DFT results

Compound	Space group	Case	Method	Remark	Result	measured
AgCdGaTe3	#8	(010) slab, 6.7 Å film	MACE-MPA-0+D3(BJ) (machine-learned potential)	-	surface energy σ 0.38 J m⁻²	-
ScInGe2O7	#5	neutral O vacancy (VO) (site 1 of 4), 33-atom cell, from the pure elements	GGA-PBEsol	-	defect formation energy 3.56 eV	-
ZrTi2Fe3	P4/mmm	(110) surface, 4.2 Å film	r²SCAN	doubtful	density of states within about 0.2 eV of the Fermi energy 0.884 states/eV per atom; near-E_F spin polarization -23.80 %; largest atomic spin magnetic moment 2.473 μ_B	-
Mn3ZnC	Pm-3m	-	GGA-PBEsol	-	density of states within about 0.4 eV of the Fermi energy 0.914 states/eV per atom; near-E_F spin polarization -23.02 %; largest atomic spin magnetic moment 1.711 μ_B	ordered moment 1.3 μB (powder, for Mn, 295 K, neutron diffraction)
SrYZn2Ga2	P-3m1	-	r²SCAN	-	volume 22.3 Å3/atom	-
PtGeSb	#14	(010) slab, 6.4 Å film	PET-MAD-S 1.6 (machine-learned potential)	-	surface energy σ 0.98 J m⁻²	-
Cd5HgO6	#12	-	vdW-DF3-opt1	doubtful: the average over energy may be far from the value at the Fermi level itself, and can even change the other way	density of states within about 0.4 eV of the Fermi energy 0.298 states/eV per atom	-
PdSnSe4	P2/m	sheet, 3 layers	r²SCAN+D3(BJ)	-	calculated lowest direct bandgap 0.664 eV	-
InGa2AlP4	P3m1	-	HSE	-	lattice parameter a 3.930 angstrom; lattice parameter c 12.98 angstrom; mass per unit volume 3.876 g/cm3; average distance from each atom to its closest neighbor 2.390 angstrom; shortest interatomic distance 2.362 angstrom	-
KCaAs	P4/nmm	(100) surface, 5.1 Å film	GGA-PBEsol	-	VBM depth below vacuum 2.50 eV	-
orthorhombic Co2Si	-	-	PBEsol+DMFT	-	maximum PM-phase persistent d-shell moment 0.275 μ_B; max. d-shell μ_inst 1.407 μ_B	-
Au3AgSn3	#148	(10-11) slab, 12.9 Å film	r²SCAN	-	work function Φ 4.35 eV	-
Cs2SiH2F4	#12	(010) slab, 8.8 Å film	HSE	-	EA 1.68 eV	-
CsMg2Cd2As3	#47	neutral As vacancy (VAs) (4-fold site), 32-atom cell, from the pure elements	HSE	doubtful: it includes the strain energy of another functional's geometry	defect formation energy 2.53 eV	-
V5Cr	#65	(100) slab, 10.4 Å film	HSE	-	calculated band gap 0.00 eV	-
NbSn3S8	-	Zr-on-Nb substitution (ZrNb) in a sheet, 1 in 4	HSE	-	work function Φ 5.77 eV	-